Computed values

## Rb₂O₈IBr in I4̄m2, at a pressure of 7.5 GPa
HSEsol results
calculated band gap: 4.62 eV

## SrPbTeO6 in P312
QSGW results
calculated band gap: 4.90 eV

## TmAgTe₂ in R3̄m
HSE06 hybrid DFT results
calculated band gap: 0.00 eV

## VO (vanadium monoxide) in P6₃mc
HSE06 hybrid DFT results
calculated band gap: 0.00 eV

## HfFe₄Ag in F4̄3m
LAK results
calculated band gap: 0.00 eV

## Nb₃TeI₇ in P3m1, -0.8% axial strain in the [112̄0] direction
r2SCANh results
calculated band gap: 1.17 eV

## GaAl₅P₅As in P3m1, -3.6% (0001) biaxial strain, out-of-plane dimension fixed
MS2 results
calculated band gap: 1.19 eV

## A15 Nb₃Pt
TPSS results
calculated band gap: 0.00 eV
experimental value: band gap 0 eV (A15, a metal, no gap)

## NaHSe (sodium hydrogen selenide) in P4/nmm
r2SCAN+D3(BJ) results
remark: doubtful: two programs disagree under rev-vdW-DF2
calculated band gap: 2.96 eV

## TaRh₃Co₃Al in Amm2, shear strain of +2.25% between the [001] and [010] directions
GGA-PBEsol results
calculated band gap: 0.00 eV

## O3-sodium cobalt oxide in R3̄m, +1% axial strain in the [11̄00] direction
GW (G0W0 from PBEsol) results
calculated band gap: 1.65 eV

## AgAlO2 in Pna21
GLLB-SC results
calculated band gap: 2.36 eV
experimental value: band gap 2.83 eV